Compound, Space group, System, Theory, Result, expt.
orthorhombic PdNiGe2 (100), Pmn21, 3.6 Å slab, r2SCAN meta-GGA, density of states within about 0.2 eV of the Fermi level 0.525 states/eV per atom, -
rhombohedral Ti3HfCN3, R3m, "neutral Va_Hf defect, biaxially strained by +4.5% in the (0001) plane, supercell of 32 atoms, pure-element chemical potentials", r2SCAN meta-GGA, defect formation energy 3.20 eV, -
cubic ZnS (110), -, 15.4 Å slab, GGA-PBE, mean distance to the nearest neighbour 2.323 Å; distance between the film's outermost nuclei 13.75 Å; shortest distance between two atoms 2.275 Å, -
GeSi7, R3m, "Co substituting for Si (site 7 of 7), 1 in 28", GGA-PBEsol, lattice constant a 3.856 Å; lattice constant c 37.38 Å; mean distance from the doped site to its 4 nearest neighbours 2.212 Å; change in volume per atom -1.330 %, -
monoclinic Ga4As3Sb (010), Cm, 4.1 Å slab, vdW-DF-cx, ionization potential 5.27 eV, -
LuLa, -, "thin (11-20)-oriented layer, ~11 Å thick", GGA-PBE, work function 2.86 eV, -
tetragonal Si2CO2, I-4m2, -, PBE+D3(BJ), volume 10.7 Å³ per atom, -
orthorhombic TiW2 (100), Fmmm, 4.8 Å slab, EAM (force field), surface energy 2.46 J/m², -
As2Te3, -, "neutral Va_Te defect (site 2 of 2) in a sheet, cell size N_atoms = 30", HSE06@PBE, electron affinity 3.61 eV, -
rhombohedral TaNbCN, R3m, "neutral Ta_Nb defect, 28-atom supercell, elemental reference states", PET-OMAD-S (machine-learned potential), defect formation energy 0.03 eV, -
wurtzite CdTe (11-20), P63mc, 11.5 Å slab, HSE06@PBE, calculated band gap 2.20 eV, "CdTe (P63mc): band gap = 1.47 eV (film, UV-Vis absorption)"
cubic SrTiO3, -, -, PET-OMat-S (machine-learned potential), longitudinal speed of sound in a polycrystal 7.925 km/s; transverse speed of sound in a polycrystal 4.650 km/s; elastic Debye temperature 665.6 K, "longitudinal speed of sound = 8.029 km/s (perovskite, cubic, 298 K, Hill average of single-crystal constants, ultrasonic pulse), transverse speed of sound = 4.77 km/s (perovskite, isotropic aggregate), Debye temperature = 515 K (from heat capacity below 9 K, on a single crystal)"